Within PET-MAD-S 1.6 (machine-learned potential), antifluorite Li2S is found to have a V/N of 15.3 Å³ per atom. Measurements on Li2S (Fm-3m) find a volume of 15.62 Å³/atom (diffraction).

B2 CdSc [Pm-3m] was studied in DFT-r2SCAN, where its near-Fermi-level density of states (DOS, window half-width ≈ 0.2 eV) equals 0.835 states/eV per atom and its avg. Fermi velocity vF equals 4.156 10⁵ m/s.

Within DFT-PBE, tetragonal YC2 [I4/mmm] (+2.25% shear strain between [001] and [100]) is found to have a near-Fermi-level density of states (DOS, window half-width ≈ 0.2 eV) of 0.256 states/eV per atom and an avg. Fermi velocity vF of 9.303 10⁵ m/s.

Within DFT-r2SCAN, gamma-VH2 [Fm-3m] (under biaxial strain of -1.5% in the (001) plane) is found to have a near-Fermi-level density of states (DOS, window half-width ≈ 0.2 eV) of 0.452 states/eV per atom, an avg. Fermi velocity vF of 3.581 10⁵ m/s, a direction-averaged Drude plasma frequency of 5.213 eV, an intraband plasma frequency ωp (E ∥ ab) of 5.100 eV, a ħω_p,c of 5.431 eV and an orientation-averaged ρλ product of 7.027 10⁻¹⁶ Ω m².

Within DFT-PBEsol, B2NP [P-4m2] (-1.5% biaxial strain in the (001) plane) is found to have a harmonic mean of the directional hole effective masses of 0.281 m0, a G_Hill of 221.2 GPa, a Hill-averaged Young's modulus of 515.7 GPa, an elastic modulus C11 of 568.8 GPa and an elastic modulus C12 of 58.93 GPa.

B3 BeSe (-2.25% equibiaxial strain in (001), other strain components zero) was studied in DFT-PBEsol, where its harmonic mean of the directional hole effective masses equals 0.345 m0, its energy relative to the unstrained structure equals 11.97 meV/atom and its mean in-plane normal stress in the tension-positive convention equals -4.623 GPa.

Zr2CB [P-3m1] was studied in PBEsol+SOC, where its near-Fermi-level density of states (DOS, window half-width ≈ 0.2 eV) equals 0.412 states/eV per atom and its avg. Fermi velocity vF equals 5.152 10⁵ m/s.

rhombohedral LaAlO3 [R-3c] (at 1.5 GPa) was studied in DFT-r2SCAN, where its computed direct band gap equals 4.591 eV. Experimentally, LaAlO3 (perovskite, R-3c) at ambient pressure has a band gap of 5.6 eV.

Within PW91, Cu5Ca [P6/mmm] is found to have a formation energy of -0.13 eV/atom.

Within r²SCAN+SOC, Al2Re [P63/mmc] (remark: doubtful: it includes the strain energy of another functional's geometry) is found to have a formation energy of 0.26 eV/atom.

Within HSE06@PBE, SiS2 [P3221] is found to have a computed direct band gap of 3.510 eV.

Within DFT-PBEsol, Mo2W [I4/mmm] is found to have a compression modulus of 296 GPa.

Ti3NbN4 [Pm-3m] was studied in DFT-PBEsol, where its lattice parameter along the a axis equals 4.256 Å, its ρ equals 6.300 g cm⁻³ and its average nearest-neighbour interatomic distance equals 2.128 Å.

Within DFT-r2SCAN, B2 LiMg [Pm-3m] is found to have a V/N of 20.2 Å³ per atom.

InAgCs2Cl6 double perovskite (fixed Cs2AgBiCl6 cell) was studied in DFT-PBEsol, where its average nearest-neighbour interatomic distance equals 2.830 Å and its average In-site bond length (6 nearest neighbors) equals 2.569 Å.

Within DFT-PBE, wurtzite CdS (under biaxial strain of +1% in the (0001) plane) is found to have an energy relative to the unstrained structure of 0.823 meV/atom and a mean in-plane normal stress in the tension-positive convention of 0.878 GPa.